Calculated properties

Within r2SCAN+rVV10, InGeS3 [P-31m] is found to have a main component Vzz of the EFG tensor at In of -1.85 ×10²¹ V/m², an In quadrupolar asymmetry parameter ηQ of 0.00, a magnitude of e²qQ/h at the In site of 34.5 MHz, a highest NQR transition frequency for In of 5.75 MHz, a main component Vzz of the EFG tensor at Ge of -7.58 ×10²¹ V/m² and a Ge quadrupolar asymmetry parameter ηQ of 0.00.
Rb3LiPa2Te6 [C2/m] was studied in r2SCAN+rVV10, where its main component Vzz of the EFG tensor at Li equals 0.012 ×10²¹ V/m², its Li quadrupolar asymmetry parameter ηQ equals 0.40, its magnitude of e²qQ/h at the Li site equals 0.012 MHz and its highest NQR transition frequency for Li equals 0.006 MHz.
Within r2SCAN, Co6ScSi6 [P6/mmm, no. 191] is found to have a main component Vzz of the EFG tensor at Sc of -1.36 ×10²¹ V/m², a Sc quadrupolar asymmetry parameter ηQ of 0.00, a magnitude of e²qQ/h at the Sc site of 7.26 MHz, a highest NQR transition frequency for Sc of 1.56 MHz, a main component Vzz of the EFG tensor at Co of -3.05 ×10²¹ V/m² and a Co quadrupolar asymmetry parameter ηQ of 0.29.
TiSnTe6 [C2/m] was studied in r2SCAN+rVV10, where its main component Vzz of the EFG tensor at Ti equals -3.74 ×10²¹ V/m², its Ti quadrupolar asymmetry parameter ηQ equals 0.10, its magnitude of e²qQ/h at the Ti site equals 22.4 MHz, its highest NQR transition frequency for Ti equals 4.79 MHz, its main component Vzz of the EFG tensor at Sn equals -17.0 ×10²¹ V/m² and its Sn quadrupolar asymmetry parameter ηQ equals 0.19.
Within r2SCAN, In4AgMg2Ca [R-3m, no. 166] is found to have a main component Vzz of the EFG tensor at Ca of -0.41 ×10²¹ V/m², a Ca quadrupolar asymmetry parameter ηQ of 0.00, a magnitude of e²qQ/h at the Ca site of 0.402 MHz, a highest NQR transition frequency for Ca of 0.086 MHz, a main component Vzz of the EFG tensor at Mg of 0.95 ×10²¹ V/m² and a Mg quadrupolar asymmetry parameter ηQ of 0.00.
Within r2SCAN, ordered Mg0.4Cd0.2Zn0.4S [I-4m2, no. 119] is found to have a main component Vzz of the EFG tensor at Zn of 1.36 ×10²¹ V/m², a Zn quadrupolar asymmetry parameter ηQ of 0.38, a magnitude of e²qQ/h at the Zn site of 4.00 MHz and a highest NQR transition frequency for Zn of 1.17 MHz.
Mn2RuSn [I-4m2] was studied in r2SCAN, where its main component Vzz of the EFG tensor at Sn equals -3.78 ×10²¹ V/m² and its Sn quadrupolar asymmetry parameter ηQ equals 0.00.
Within r2SCAN, Sn2CuPd6 [P42/mnm, no. 136] is found to have a main component Vzz of the EFG tensor at Cu of 1.48 ×10²¹ V/m², a Cu quadrupolar asymmetry parameter ηQ of 0.49, a magnitude of e²qQ/h at the Cu site of 7.87 MHz, a highest NQR transition frequency for Cu of 4.09 MHz, a main component Vzz of the EFG tensor at Sn of -4.02 ×10²¹ V/m² and a Sn quadrupolar asymmetry parameter ηQ of 0.07.
Within r2SCAN, ordered LiTa0.25Nb0.75O3 [R3, no. 146] is found to have a main component Vzz of the EFG tensor at Ta of 8.50 ×10²¹ V/m², a Ta quadrupolar asymmetry parameter ηQ of 0.00, a magnitude of e²qQ/h at the Ta site of 652 MHz and a highest NQR transition frequency for Ta of 140 MHz.
Within r2SCAN+U, CrK2CsO4 [I-42m, no. 121] is found to have a main component Vzz of the EFG tensor at Cs of -6.77 ×10²¹ V/m², a Cs quadrupolar asymmetry parameter ηQ of 0.00, a magnitude of e²qQ/h at the Cs site of 0.562 MHz, a highest NQR transition frequency for Cs of 0.120 MHz, a main component Vzz of the EFG tensor at K of 4.05 ×10²¹ V/m² and a K quadrupolar asymmetry parameter ηQ of 0.00.
AlVGe [P4/nmm, no. 129] was studied in r2SCAN, where its main component Vzz of the EFG tensor at V equals 2.18 ×10²¹ V/m², its V quadrupolar asymmetry parameter ηQ equals 0.00, its magnitude of e²qQ/h at the V site equals 2.74 MHz, its highest NQR transition frequency for V equals 0.588 MHz, its main component Vzz of the EFG tensor at Al equals -2.52 ×10²¹ V/m² and its Al quadrupolar asymmetry parameter ηQ equals 0.00.
Within r2SCAN, Tb2RuB6 [Pbam] is found to have a main component Vzz of the EFG tensor at Ru of -3.10 ×10²¹ V/m², a Ru quadrupolar asymmetry parameter ηQ of 0.28, a magnitude of e²qQ/h at the Ru site of 34.5 MHz and a highest NQR transition frequency for Ru of 10.2 MHz.
BaBr4 [P-1] was studied in r2SCAN+rVV10, where its main component Vzz of the EFG tensor at Ba equals 5.51 ×10²¹ V/m², its Ba quadrupolar asymmetry parameter ηQ equals 0.57, its magnitude of e²qQ/h at the Ba site equals 31.4 MHz and its highest NQR transition frequency for Ba equals 16.5 MHz.
AcMoP2O8 [P-3, no. 147] was studied in r2SCAN+U, where its main component Vzz of the EFG tensor at Ac equals -15.6 ×10²¹ V/m², its Ac quadrupolar asymmetry parameter ηQ equals 0.00, its main component Vzz of the EFG tensor at Mo equals -4.73 ×10²¹ V/m², its Mo quadrupolar asymmetry parameter ηQ equals 0.00, its magnitude of e²qQ/h at the Mo site equals 2.52 MHz and its highest NQR transition frequency for Mo equals 0.755 MHz.
In2CuZr [P4/mmm, no. 123] was studied in r2SCAN, where its main component Vzz of the EFG tensor at Zr equals 1.07 ×10²¹ V/m², its Zr quadrupolar asymmetry parameter ηQ equals 0.00, its magnitude of e²qQ/h at the Zr site equals 4.56 MHz, its highest NQR transition frequency for Zr equals 1.37 MHz, its main component Vzz of the EFG tensor at Cu equals 2.41 ×10²¹ V/m² and its Cu quadrupolar asymmetry parameter ηQ equals 0.00.
Within r2SCAN, alpha-lithium aluminate is found to have a main component Vzz of the EFG tensor at Li of 0.013 ×10²¹ V/m², a Li quadrupolar asymmetry parameter ηQ of 0.00, a magnitude of e²qQ/h at the Li site of 0.012 MHz, a highest NQR transition frequency for Li of 0.006 MHz, a main component Vzz of the EFG tensor at Al of 0.60 ×10²¹ V/m² and an Al quadrupolar asymmetry parameter ηQ of 0.00. When LiAlO2 (P41212) is measured, the field gradient asymmetry is 0.69 (for Li, by nuclear magnetic resonance, on a single crystal), the quadrupole coupling is 0.115 MHz (for Li, for ⁷Li, by nuclear magnetic resonance, on a single crystal) and the field gradient asymmetry is 0.656 (for Al, by nuclear magnetic resonance, on a single crystal).
TiMnLi2O4 [I-4m2, no. 119] was studied in r2SCAN+U, where its main component Vzz of the EFG tensor at Mn equals 6.07 ×10²¹ V/m², its Mn quadrupolar asymmetry parameter ηQ equals 0.00, its magnitude of e²qQ/h at the Mn site equals 48.5 MHz, its highest NQR transition frequency for Mn equals 14.5 MHz, its main component Vzz of the EFG tensor at Ti equals -6.81 ×10²¹ V/m² and its Ti quadrupolar asymmetry parameter ηQ equals 0.00.
Within r2SCAN+rVV10, TlRbB2Cl8 [P-3, no. 147] is found to have a main component Vzz of the EFG tensor at B of -0.124 ×10²¹ V/m², a B quadrupolar asymmetry parameter ηQ of 0.00, a magnitude of e²qQ/h at the B site of 0.122 MHz and a highest NQR transition frequency for B of 0.061 MHz.
Within r2SCAN+U, MnTeO2 [R-3m, no. 166] is found to have a main component Vzz of the EFG tensor at O of 4.28 ×10²¹ V/m², an O quadrupolar asymmetry parameter ηQ of 0.01, a magnitude of e²qQ/h at the O site of 2.65 MHz and a highest NQR transition frequency for O of 0.794 MHz.
CsTlAgBr3 [P21/m] was studied in r2SCAN+rVV10, where its main component Vzz of the EFG tensor at Ag equals -2.60 ×10²¹ V/m² and its Ag quadrupolar asymmetry parameter ηQ equals 0.10.
FeAsO2Cl [P21/m, no. 11] was studied in r2SCAN+U, where its main component Vzz of the EFG tensor at Fe equals 16.7 ×10²¹ V/m², its Fe quadrupolar asymmetry parameter ηQ equals 0.70, its main component Vzz of the EFG tensor at As equals -24.1 ×10²¹ V/m², its As quadrupolar asymmetry parameter ηQ equals 0.47, its magnitude of e²qQ/h at the As site equals 181 MHz and its highest NQR transition frequency for As equals 94.0 MHz.
Within r2SCAN, lanthanum gallate [I4/mcm, no. 140] is found to have a main component Vzz of the EFG tensor at La of -14.5 ×10²¹ V/m², a La quadrupolar asymmetry parameter ηQ of 0.00, a magnitude of e²qQ/h at the La site of 72.4 MHz, a highest NQR transition frequency for La of 15.5 MHz, a main component Vzz of the EFG tensor at Ga of -0.36 ×10²¹ V/m² and a Ga quadrupolar asymmetry parameter ηQ of 0.00.
Pd2Sr2Ba3 [C2/m, no. 12] was studied in r2SCAN, where its main component Vzz of the EFG tensor at Sr equals 3.99 ×10²¹ V/m², its Sr quadrupolar asymmetry parameter ηQ equals 0.10, its magnitude of e²qQ/h at the Sr site equals 29.4 MHz, its highest NQR transition frequency for Sr equals 4.89 MHz, its main component Vzz of the EFG tensor at Pd equals -3.04 ×10²¹ V/m² and its Pd quadrupolar asymmetry parameter ηQ equals 0.75.
ThTlLiSe3 [Cmcm, no. 63] was studied in r2SCAN+rVV10, where its main component Vzz of the EFG tensor at Th equals -14.6 ×10²¹ V/m², its Th quadrupolar asymmetry parameter ηQ equals 0.80, its magnitude of e²qQ/h at the Th site equals 1095 MHz and its highest NQR transition frequency for Th equals 299 MHz.